First-principles data

crystal  space group  system  functional  remark  result  experiment
zincblende SiGe  No. 216  +1.2% biaxial strain in the (110) plane  GFN1-xTB (tight binding)  -  E(ε) − E(0) 3.022 meV per atom; average in-plane stress (σxx + σyy)/2 (tensile > 0) 1.713 GPa  -
hexagonal ZnTe  No. 186  -  PBEsol  without LO-TO splitting  maximum zone-center phonon frequency (no LO-TO splitting) 184 1/cm  ZnTe (zinc blende, F-43m): highest zone-centre phonon = 177 cm⁻¹ (single crystal, 300 K, off-resonance Raman)